rhombohedral YAlO₃ (yttrium monoaluminate) (R3̄c)
functional: DFT-PBEsol
mean atomic volume: 10.0 A^3/atom
expt.: YAlO3 (P63/mmc): volume = 12.34 Å³/atom (diffraction)

rhombohedral AsCdISr (R3̄m)
functional: r2SCAN+D3(BJ)
mean atomic volume: 32.3 A^3/atom

rhombohedral ordered In₀.₂Al₀.₈P₀.₂As₀.₈ (R3m)
functional: DFT (r2SCAN)
mean atomic volume: 23.4 A^3/atom

Cs2TeICl5 (I4mm)
functional: PET-MAD-S 1.6 (machine-learned potential)
mean atomic volume: 35.4 A^3/atom

tetragonal ordered Rb₂Te₀.₅Se₀.₅ (P4/mmm)
functional: DFT-PBEsol
mean atomic volume: 45.9 A^3/atom

hexagonal Kr (krypton) (P6₃/mmc)
functional: vdW-DF3-opt1
mean atomic volume: 42.2 A^3/atom

BaSrMgMoO6 (F-43m)
functional: MACE-MPA-0 (machine-learned potential)
mean atomic volume: 13.3 A^3/atom

rhombohedral As₃Ga₂In₅P₄ (R3m)
functional: DFT (r2SCAN)
mean atomic volume: 25.3 A^3/atom

Ca10MgCd (I4/mmm)
functional: hybrid DFT (HSE06)
mean atomic volume: 39.3 A^3/atom

indium orthovanadate-V
functional: DFT (r2SCAN)
mean atomic volume: 11.0 A^3/atom
expt.: InVO4 (Cmcm): volume = 13.53 Å³/atom (diffraction)

Ru2CuPtO8 (Immm), -0.5% biaxial strain in the (100) plane
functional: r2SCAN+SOC
mean atomic volume: 10.3 A^3/atom

tetragonal NbW₃ (P4/mmm)
functional: r2SCAN+rVV10
mean atomic volume: 16.3 A^3/atom